Simulation summary

Formula; Symmetry; System; observed; Method; Remark; Result
tetragonal silver(II) oxide; P4₂/mmc; neutral C at an interstitial site (Cᵢ), 32-atom cell; -; GGA-PBE; -; largest displacement of a host atom 1.416 angstrom
VPt3; Pm-3m; (111) surface, 9.0 Å film; -; LDA; doubtful: it includes the strain energy of another functional's geometry; surface formation energy 2.20 J/m^2
monoclinic NbNO; C2/m; -; -; vdW-DF-cx; doubtful; electron effective mass 1.15 m_0
NiAs-type PtBi; P63/mmc; -; band gap 0 eV (B8_1, a metal, no gap); GGA-PBE; -; calculated band gap Eg 0.00 eV
2H-CuGaO2; P63/mmc; (11-20) surface, 7.6 Å film; CuGaO2 (Pna21): optical gap 1.47 eV (at an unstated temperature, by diffuse reflectance, on a powder); HSE; -; calculated smallest direct gap 2.017 eV
monoclinic Sn₄Si₄C₅Ge₃; Pm; B dopant on a C site (BC) (next to 2 Si and 2 Sn), 1 in 10; -; PET-MAD-S 1.6 (machine-learned potential); -; ΔE_sub -0.77 eV
tetragonal ordered Ta₀.₅Nb₀.₅Ru (110); P4/mmm; 4.3 Å film; -; GGA-PBEsol; -; work function φ 4.45 eV
tetragonal ZnCuF₄; I4/mcm; -; -; r²SCAN; -; magnetic moment per atom 0.17 Bohr magnetons per atom
ε-Ag₃Sn (100); -; 9.6 Å film; -; r²SCAN+rVV10; doubtful; work function φ 4.56 eV
cubic ordered Sr₀.₂₅Ca₀.₇₅F₂; Pm-3m; O dopant on a F site (OF), 6.25% O; -; r²SCAN; -; "a 5.552 angstrom; average distance from the dopant site to its 10 nearest neighbors 2.640 angstrom; volume change per atom 0.588 %"
monoclinic Zn₄Sn₃GeO₁₂; Cm; -; -; rigid-ion Morse (force field); -; cell volume per atom 16.0 Å^3/atom
monoclinic zinc metastannate (100); C2/m; 6.3 Å film; -; GGA-PBE; -; ionization potential (IP) 6.21 eV
rhombohedral B₂NP (11-20); R3m; 4.4 Å film; -; LAK; doubtful: it includes the strain energy of another functional's geometry; surface formation energy 0.97 J/m^2
zinc-blende CdSe; F-43m; (110) surface, 10.7 Å film; -; GGA-PBEsol; -; "mean nearest-neighbour distance 2.592 angstrom; slab thickness between the outermost nuclei 8.966 angstrom; shortest interatomic distance 2.567 angstrom"
NiAs-type SnCu (10-10); -; 14.6 Å film; -; GGA-PBE; -; "mean nearest-neighbour distance 2.608 angstrom; slab thickness between the outermost nuclei 12.89 angstrom; shortest interatomic distance 2.505 angstrom"
orthorhombic Li₃PS₂Se₂ (110); Fmm2; 5.8 Å film; -; HSE06@PBE; doubtful: the step to a band edge, which was taken from another method's bands, may not hold here; EA 2.83 eV